Calculated properties

CsCl-type AuZn, pressure: 15 GPa by DFT (LDA) -> average volume per atom 14 A^3/atom; vs lab value: AuZn (Pm-3m) at ambient pressure: volume 15.58 Å³/atom (diffraction)
cubic Mo-Pt compound Mo3Pt [Pm-3m] by DFT-PBEsol -> average volume per atom 15 A^3/atom; vs lab value: Mo3Pt (Pm-3n): volume 15.50 Å³/atom (diffraction)
rhombohedral lanthanum lutetium aluminum oxide LaLuAl2O6 [R32], (0001) biaxial strain, ε = -2.4% by PET-MAD-S 1.6 (machine-learned potential) -> average volume per atom 10 A^3/atom
Zr4Mo2CN [P-3m1] by DFT-PBE -> average volume per atom 16 A^3/atom
hexagonal Ca-Ga compound CaGa2 [P6_3/mmc], pressure: 2 GPa by PET-MAD-S 1.6 (machine-learned potential) -> average volume per atom 20 A^3/atom
cubic hafnium nickel germanide Hf4Ni7Ge6 [Im-3m], (001) biaxial strain, ε = +3% by SevenNet-0 (machine-learned potential) -> average volume per atom 15 A^3/atom
tetragonal scandium gallium yttrium nitride Sc2GaY2N5 [I4/mmm], [100] axis strained uniaxially by -0.5% by LAK -> average volume per atom 13 A^3/atom
Mg2Sn2S3Se [Pm] by DFT-PBEsol -> average volume per atom 21 A^3/atom
GaAlN2 [R3m] by DFT-PBE -> average volume per atom 11 A^3/atom
tetragonal ordered Cd0.6Zn0.4S [I4/mmm] by SevenNet-l3i5 (machine-learned potential) -> average volume per atom 19 A^3/atom
tetragonal AgInS2 by PET-OMat-S (machine-learned potential) -> average volume per atom 25 A^3/atom; vs lab value: volume 24.16 Å³/atom (diffraction)
orthorhombic Al-Co compound Al3Co [Imm2] by WC -> average volume per atom 14 A^3/atom